DFT results

Formula	Symmetry	System	Theory	Cell volume per atom [Å³ per atom]	experiment
K2ZnCrF6	#123	-	r²SCAN+U	13.9	-
ordered SrMg0.5Zn0.5Si	#26	-	DFT (r2SCAN)	24.9	-
RbAuO2	#63	-	DFT (r2SCAN)	21.6	volume 20.89 Å³/atom (diffraction)
half-Heusler MgCuBi	-	-	DFT (PBE)	22.2	-
K2Co2HCl5	Pmm2	-	r²SCAN+U+rVV10	20.5	-
Sr5CuF12	Amm2	-	DFT (r2SCAN)	14.8	-
Li2GdAu4	#139	-	DFT (PBEsol)	18.0	-
KMn2SbO	#107	-	DFT (r2SCAN)	22.2	-
NbIBr3	Immm	-	r²SCAN+rVV10	31.0	-
Sr3Fe2O5	Immm	-	r²SCAN+U	14.6	-
NbFeH3	#63	-	DFT (r2SCAN)	7.3	-
KAg2SI	#42	-	r²SCAN+rVV10	27.1	-
pyrite-type MnSe2	Pa-3	-	hybrid DFT (HSE06)	22.4	volume 22.02 Å³/atom (diffraction)
LaAu2Sb	#166	non-spin-polarized	DFT (r2SCAN)	24.4	-
GdYSc4Al4	P-4n2	-	DFT (r2SCAN)	22.7	-
CsFeO2	#46	-	r²SCAN+U	18.6	-
MoTc2	P63/mmc	-	DFT (r2SCAN)	14.8	-
GdPd2Pb	Fm-3m	-	DFT (PBE)	20.9	-
NaPd6Pb	#225	-	DFT (PBE)	16.8	-
LiTaO2F2	P4/nmm	-	r²SCAN+rVV10	10.9	-
vacancy-ordered double perovskite cesium hexabromostannate	-	-	DFT (r2SCAN)	36.8	-
ordered Cs0.5Li0.5InBr3	#216	-	DFT (r2SCAN)	31.6	-
FeCoAs4	#10	-	DFT (r2SCAN)	15.3	-
SrGeN2	#19	-	DFT (r2SCAN)	14.3	-
Li3Sc3As4	#166	-	DFT (r2SCAN)	17.7	-
cyanuric chloride	#15	-	r²SCAN+D4	17.4	C3N3Cl3 (Pmmn): volume 21.63 Å³/atom (diffraction)
Ba2SrCl6	#71	-	DFT (r2SCAN)	31.5	-
WOs3	#194	non-spin-polarized	DFT (PBE)	14.7	-
Th2AlAs	Cmcm	-	DFT (r2SCAN)	27.4	-
La5Pb3N	#140	-	DFT (PBE)	32.1	-
CoNiAlSi	P21	-	DFT (PBE)	11.6	-
chalcopyrite lithium gallium telluride	-	-	DFT (r2SCAN)	30.1	-